[TPSS] NiPtMnCo2Al5 in No. 6: magnetic moment = 0.07 μB/atom
[DFT (LDA)] AlBN2 in No. 26, +2% uniaxial strain along [100]: energy difference ΔE with respect to the unstrained lattice = 4.559 meV per atom, applied uniaxial stress (σ > 0 for tension) = 9.150 GPa
[hybrid DFT (HSE06)] Al2NP in No. 156, +2% biaxial strain in the (0001) plane, other dimensions held: calculated electronic band gap = 0.32 eV
[DFT (PBEsol)] GaAlN2 in P4/mmm, -1.6% biaxial strain in the (001) plane (remark: without LO-TO splitting): ω_max(Γ) = 625 cm⁻¹
[DFT (PBE)] Nb2WMoO8 in Cmm2: calculated electronic band gap = 0.00 eV
[PBE+D3(BJ)] GaSb3Se4Te2 in R3m: volume per atom = 26.5 Å³ per atom
[SevenNet-0 (machine-learned potential)] BiKO3 in No. 167: lowest zone-center optical phonon frequency (negative if imaginary) = -59.55 cm⁻¹
[DFT (r2SCAN)] Sr2HfNbO6 in P4/mmm: ΔE_f = -3.33 eV per atom
[LAK] Al2LuYO6 in No. 14 (remark: doubtful: it includes the strain energy of another functional's geometry): ΔE_f = -3.42 eV per atom
[DFT (PBEsol)] CuNa2P in No. 63, +2.4% uniaxial strain along [100]: unit-cell parameter a = 8.839 angstrom, lattice parameter b = 6.862 angstrom, c-axis lattice parameter = 5.177 angstrom, ρ_calc = 2.972 g cm⁻³, mean nearest-neighbour (NN) spacing = 2.609 angstrom, shortest center-to-vertex distance in the Na coordination polyhedron = 3.002 angstrom [experiment: CuNa2P (Cmcm): a = 8.67, b = 6.98, c = 5.3 Å (diffraction, on the paper's own axes)]
[PBE+D3] MgAlCH in No. 123: ΔE_f = 0.06 eV per atom
[PET-MAD-S 1.6 (machine-learned potential)] TiTa2NbC4 in P2/m: ΔE_f = -0.83 eV per atom
[DFT (r2SCAN)] SnCuNi2 in No. 225: DOS within ~0.4 eV of E_F = 0.557 states/eV per atom
[PBE0@PBE] YNbN2S in P-6m2: calculated electronic band gap = 1.80 eV
[DFT (PBEsol)] Sn4Cu3Au4Pd in No. 12: ΔE_f = -0.14 eV per atom
[GLLB-SC] PbCl2-type BaBr2, at 4 GPa: calculated electronic band gap = 6.78 eV